Calculated properties

Calculations on InBiSe₂ (R3m, #160) (+1.5% axial strain in the [11̄00] direction) with DSH (remark: doubtful: the k-points may have missed a band edge, or a crossing of bands) yield a theoretical minimum direct energy gap of 0.585 eV.
With MS0, we obtain for NbMoInC (P3̄m1, #164) a DOS within ~0.2 eV of E_F of 0.496 states/eV per atom.
With HSE06, we obtain for MgAg₂MnO₄ (P2/m, #10) a largest local magnetic moment (spin contribution) of 2.810 Bohr magnetons.
Calculations on Cu₂Cr₃SbSe₈ (R3̄m, #166) (collinear up-up-down state) with PBEsol yield a largest local magnetic moment (spin contribution) of 2.710 Bohr magnetons, an energy relative to the ferromagnetically initialized state of 47.08 meV per Cr atom, a DOS within ~0.4 eV of E_F of 0.347 states/eV per atom and a DOS spin polarization near E_F of 10.13 %.
With PBEsol, we obtain for PtNi₇ (Cmmm, #65) (+2.4% biaxial strain parallel to (001)) a longest center-to-vertex distance in the Ni coordination polyhedron of 2.652 angstrom and an out-of-plane strain normal to (001) of -3.036 %.
With LDA, we obtain for ScTaS4 (P2/m) (+1.6% biaxial strain in the (100) plane) a DOS within ~0.2 eV of E_F of 0.112 states/eV per atom, a total energy per atom referenced to zero strain of 5.067 meV per atom and a ⟨σ_∥⟩ (tension positive) of 2.586 GPa.
Calculations on ScCoZn (Imma, #74) (+2% biaxial strain parallel to (100)) with AM05 yield a DOS within ~0.2 eV of E_F of 0.681 states/eV per atom.
Calculations on A15 W with spline MEAM (force field) yield a V/N of 15.9 Å^3/atom. Experiment gives W (Pm-3n) a volume of 16.42 Å³/atom (diffraction).
With SevenNet-l3i5 (machine-learned potential), we obtain for Au₄In₃Sn₂Sb (P3m1, #156) a bulk modulus B_0 of 64 GPa.
Calculations on C16H10O4S10 (P-1) with r2SCAN+D3(BJ) yield a lowest optical-branch frequency at the BZ center (negative for an imaginary mode) of 28.65 cm^-1.
With HSE06+D3, we obtain for CuC₆F₅ (Cmcm, #63) a theoretical minimum direct energy gap of 4.300 eV and a hole effective mass (harmonic mean over directions) of 1.200 m0.
Calculations on NaLiNb₂S₄ (P3̄m1, #164) with PET-OMAD-S (machine-learned potential) yield a bulk modulus B_0 of 79 GPa.
Calculations on GaAl₄P₂As₃ (R3m, #160) with r²SCAN yield a formation energy per atom of -0.63 eV/atom.
Calculations on 21R-SiC (R3m) (+2.25% shear strain between [1-100] and [0001]) with PET-OMat-S+D3(BJ) (machine-learned potential) yield a total energy per atom referenced to zero strain of 2.602 meV per atom and a shearing stress of 3.639 GPa.
With PET-OMAD-S (machine-learned potential), we obtain for B₅PBi₂Sb₂ (Imm2, #44) a formation energy per atom of 0.48 eV/atom.
With HSE06, we obtain for Hf3Zr2In3 (Immm) an elastic Debye temperature θ_D of 264.8 K.